At the r2SCAN+D3(BJ) level, As1 Ga6 P5 in Cm, #8 (remark: doubtful: it includes the strain energy of another functional's geometry) shows a formation energy of -0.49 eV/atom. According to DFT (r2SCAN), Co₂ZrV₂ intermetallic in I4/mmm, #139 (remark: doubtful: it includes the strain energy of another functional's geometry) has a formation energy of 0.12 eV/atom. According to PBE+D3, rock-salt CaS in Fm3̄m, #225 (+1.5% biaxial strain in the (001) plane) has a volume of 23.5 Å³/atom. As measured, unstrained CaS (Fm-3m) has a volume of 23.03 Å³/atom (diffraction). At the DFT (PBEsol) level, orthorhombic BaCl2 in Pnma (+0.75% biaxial strain in the (100) plane) shows a longest distance from Ba to its first shell of neighbours of 3.561 Å and a strain normal to the (100) plane of -0.735 %.